DFT results

According to PBEsol, KCo2SbAs (I4mm, no. 107) has a DOS near EF (about ±0.2 eV) of 0.445 states/eV per atom.
According to PBE, RbLuS2 (R-3m, no. 166) has a mass per unit volume of 5.062 g/cc, an average distance from each atom to its closest neighbor of 2.877 angstrom, an a-axis length of 4.004 angstrom, a c-axis length of 23.00 angstrom and a mean distance d_avg of the 6 nearest atoms from the Rb site of 3.320 angstrom. Experiment gives RbLuS2 (R-3m) a = 3.991, c = 22.838 Å (293 K, diffraction).
At the WC level, triiron silicide (Fm-3m, no. 225) shows a DOS near EF (about ±0.2 eV) of 0.715 states/eV per atom, a Fermi velocity averaged over the Fermi surface of 2.689 10⁵ m/s, a spin polarisation near the Fermi level of -7.53 % and a largest atomic spin magnetic moment of 2.603 μB. Experimentally, Fe3Si (Fm-3m) has an ordered moment of 2.23 μB (DO3, for Fe, D site, 8 nearest Fe neighbours, neutron diffraction).
According to PBE, NiCuAl2 (P4mm, no. 99) has a mean atomic volume of 13.2 Å^3/atom.
At the AM05 level, ordered HgSe0.5Te0.5 (P-4m2, no. 115) ([001] axis strained uniaxially by -4.5%) shows a mean atomic volume of 31.8 Å^3/atom.
According to MEAM (force field), Pd3Fe (I4/mmm, no. 139) has a lowest optical-branch frequency at the BZ center (negative for an imaginary mode) of 127.4 cm^-1.
According to r2SCAN, RuCo2Pt3Ni2 (P4mm, no. 99) has a DOS near EF (about ±0.2 eV) of 0.985 states/eV per atom, a spin polarisation near the Fermi level of -36.00 % and a largest atomic spin magnetic moment of 2.123 μB.
According to PET-OMat-S (machine-learned potential), vanadyl molybdate (Amm2, no. 38) has a mean atomic volume of 13.0 Å^3/atom. Experiment gives VMoO5 (P4/n) a volume of 13.30 Å³/atom (diffraction).
At the PBE level, delta-tungsten mononitride (P-6m2, no. 187) (+1.5% (0001) biaxial strain) shows a DOS near EF (about ±0.2 eV) of 0.515 states/eV per atom, a Fermi velocity averaged over the Fermi surface of 6.927 10⁵ m/s, a strain energy of 8.270 meV per atom and a direction-averaged in-plane stress σip (positive for tension) of 9.042 GPa.
According to r2SCAN, rutile hafnium dioxide has a mean atomic volume of 12.4 Å^3/atom. In experiments on HfO2 (P21/c), the volume is 11.53 Å³/atom (diffraction).
According to r2SCAN, Al3As2Sb (P3m1, no. 156) has a B0 of 67 GPa.
At the PBEsol level, BiInS3 (R3c, no. 161) shows a reciprocal of the direction-averaged inverse hole effective mass of 0.767 mₑ, an arithmetic mean of the Voigt and Reuss shear moduli of 15.86 GPa, a polycrystalline Young's modulus (Hill) of 43.73 GPa, an elastic stiffness coefficient c11 of 91.49 GPa and an elastic stiffness coefficient c12 of 63.42 GPa.
According to PBEsol, titanium orthosilicate (F-43m, no. 216) has a heat of formation of -2.96 eV per atom.
According to PBE+D3(BJ), ordered Sn0.25Ge0.75O2 (Immm, no. 71) has a reciprocal of the direction-averaged inverse hole effective mass of 1.345 mₑ.
At the r2SCAN level, delta′-niobium mononitride (P6_3/mmc, no. 194) shows a heat of formation of -1.36 eV per atom. Experimentally, NbN (hexagonal) has a formation enthalpy of -1.21 eV/atom (298 K).
According to r2SCAN, PrLuAgZn (P4mm, no. 99) (in the PrScAgZn lattice) has a Fermi velocity averaged over the Fermi surface of 2.075 10⁵ m/s.
At the rev-vdW-DF2 level, chromium sulfur bromide (Pmmn, no. 59) ([001] axis strained uniaxially by -1.6%) shows an a-axis length of 3.529 angstrom, a b-axis lattice constant of 4.715 angstrom, a c-axis length of 7.850 angstrom, a mass per unit volume of 4.170 g/cc, an average distance from each atom to its closest neighbor of 2.421 angstrom and a min. S–1NN distance of 2.380 angstrom. Experiment gives CrSBr (Pmmn) a = 3.513, b = 4.746, c = 7.917 Å (single crystal, 15 K, synchrotron single-crystal X-ray diffraction, on the paper's own axes). Experiment gives unstrained CrSBr (Pmmn) a density of 4.148 g/cm³ (single crystal, 100 K, X-ray density, single-crystal X-ray diffraction).
At the PBE+D3 level, ordered In0.5Ga0.5P (Cm, no. 8) (pressurized to 1 GPa) shows a me* of 0.09 mₑ. When In0.5Ga0.5P (alloy, F-43m) is measured, the electron mass is 0.092 m_e (film, optically detected cyclotron resonance).
At the LDA level, theta-tantalum mononitride shows a DOS near EF (about ±0.2 eV) of 0.039 states/eV per atom.
At the PET-OMAD-S (machine-learned potential) level, glaserite-type K1.5Na0.5CrO4 (pressurized to 6 GPa) shows a lowest optical-branch frequency at the BZ center (negative for an imaginary mode) of 47.15 cm^-1.
At the PBE level, RbO4Cl (F-43m, no. 216) (in the CsO4Cl lattice) shows an average distance from each atom to its closest neighbor of 1.792 angstrom and a mean distance d_avg of the 12 nearest atoms from the Rb site of 3.414 angstrom.
According to rev-vdW-DF2, B1 carborundum has a mass per unit volume of 3.980 g/cc, an average distance from each atom to its closest neighbor of 2.030 angstrom, an a-axis length of 4.060 angstrom and a d_min(Si–any atom) of 2.030 angstrom. In experiments on SiC (4H, P63mc), the density is 3.21 g/cm³.
At the WC level, Na2MnCl4 (Pbam, no. 55) shows a net magnetic moment μ of 0.71 μB per atom.
According to SevenNet-l3i5 (machine-learned potential), zinc-blende boron nitride has a heat of formation of -1.24 eV per atom. Experiment gives it a formation enthalpy of -266.8 kJ/mol (cubic (c-BN), 298 K, fluorine combustion calorimetry).
According to SevenNet-0 (machine-learned potential), scheelite-type hafnium germanate (remark: without LO-TO splitting) has a highest phonon wavenumber at q = 0 (without LO–TO splitting) of 727 cm^-1.
At the SevenNet-l3i5 (machine-learned potential) level, KTlBr2 (P-3m1, no. 164) (in the KTlI2 lattice) (remark: without LO-TO splitting) shows a highest phonon wavenumber at q = 0 (without LO–TO splitting) of 77 cm^-1.
According to PBEsol, zirconium oxide (P4_2/nmc, no. 137) ([110] axis strained uniaxially by +0.75%) has a mean atomic volume of 11.1 Å^3/atom. As measured, unstrained ZrO2 (P42/nmc) has a volume of 11.16 Å³/atom (diffraction).
At the AM05 level, Zn2C (Pnnm, no. 58) shows a mean atomic volume of 12.1 Å^3/atom.
According to LDA, wurtzite-derived zinc silicon nitride has a me* of 0.38 mₑ.
According to PBE, Cu3AsP2Cl2 (Fmm2, no. 42) (pressurized to 3 GPa) has a DOS near EF (about ±0.2 eV) of 0.363 states/eV per atom.
At the SevenNet-l3i5 (machine-learned potential) level, GdRuNiSi2 (I-4m2, no. 119) shows a lowest optical-branch frequency at the BZ center (negative for an imaginary mode) of 101.6 cm^-1.
At the r²SCAN+rVV10 level, ordered W0.5Mo0.5SeTe (P2_1/m, no. 11) (remark: doubtful: it includes the strain energy of another functional's geometry) shows a heat of formation of -0.36 eV per atom.